Simulation summary

Within r2SCAN+rVV10, β-NaFeO2-type LiInSe2 is found to have a hole effective mass (harmonic mean over directions) of 0.649 m_0.

C1 Hf1 N2 W2 (P3m1) (at 9 GPa) was studied in PBEsol, where its mean atomic volume equals 10 Å³ per atom.

Ge1 Si3 Sn4 (R3m) (under biaxial strain of +1% in the (0001) plane, other dimensions fixed) was studied in r2SCAN, where its N(E) within ~0.2 eV of EF equals 0.128 states/eV per atom.

Within PBEsol, BaNCOCl (P21/m) is found to have an effective mass of electrons of 0.75 m_0.

Within PET-OMat-S (machine-learned potential), NbFeSb (F-43m) is found to have a lowest zone-center optical phonon frequency (negative if imaginary) of 204.7 cm-1.

Within PBEsol, In3 Ta2 (P4/m) is found to have a mean atomic volume of 20 Å³ per atom.

Within PBEsol, Ni (Fm-3m) is found to have a N(E) within ~0.2 eV of EF of 1.641 states/eV per atom, an avg. Fermi velocity vF of 2.888 10⁵ m/s, a spin polarization near EF of -79.76 %, a modulus of rigidity (Hill average) of 106.7 GPa, a Young's modulus (Voigt–Reuss–Hill average) of 276.6 GPa and an elastic stiffness coefficient c11 of 314.7 GPa. Measurements on Ni (Fm-3m) find a shear modulus of 78.5 GPa (fcc), a Young's modulus of 210 GPa (fcc) and a C11 of 248.1 GPa (single crystal, 300 K).

MoAg (Pmma) (on the lattice of MoIr) was studied in TPSS, where its calculated E_gap equals 0.0 eV.